Computed values

Within DFT-PBEsol, ordered Sn0.1Ge0.3Si0.6 (space group #119) is found to have a volume of 22.0 Å³ per atom.

MnP-type PdSi was studied in DFT (r2SCAN), where its elastic Debye temperature equals 414.1 K.

Within HISS, C13H10N4O5 (space group #5) (+3% biaxial strain parallel to (010), zero out-of-plane strain) (remark: doubtful) is found to have a hole mass (harmonic mean over directions) of 6.435 m_e.

Within evGW@r²SCAN, TlBiCl6 (space group R-3m) is found to have a calculated smallest direct gap of 3.780 eV.

β-CuCNS (space group #160) was studied in DFT-PBEsol, where its volume equals 16.6 Å³ per atom. In the lab, CuCNS (Pbca) shows a volume of 16.53 Å³/atom (diffraction).

GaBN2 (space group #115) (uniaxial [110] strain of +2%) was studied in DFT (r2SCAN), where its calculated band gap equals 3.50 eV.

δ-Pd2Al3 was studied in MEAM (force field), where its volume equals 14.8 Å³ per atom.

Within TM, Mn2Au3 (space group #139) (+3% biaxial strain parallel to (001), zero out-of-plane strain) is found to have a density of states within about 0.2 eV of the Fermi level of 0.398 states/eV per atom, a spin polarisation near the Fermi level of -21.02 % and a largest spin moment on one atom of 3.972 μB.

Within DFT-PBEsol, VAu5Ag2 (space group #139) is found to have a density of 15.69 g/cm³, a mean distance to the nearest neighbour of 2.831 Å, a lattice constant a of 4.073 Å, a lattice constant c of 15.96 Å and a mean distance from the V site to its 12 nearest neighbours of 2.840 Å.

V2ReS6 (space group #8) was studied in r²SCAN+rVV10, where its calculated band gap equals 0.00 eV.

Within DFT (r2SCAN), SrMnZnAs (space group P4/nmm) is found to have a density of states within about 0.2 eV of the Fermi level of 0.493 states/eV per atom, a spin polarisation near the Fermi level of -20.25 % and a largest spin moment on one atom of 2.340 μB.

Mn2Rh4NiPd (space group #65) was studied in PET-OMat-S (machine-learned potential), where its bulk modulus equals 172 GPa.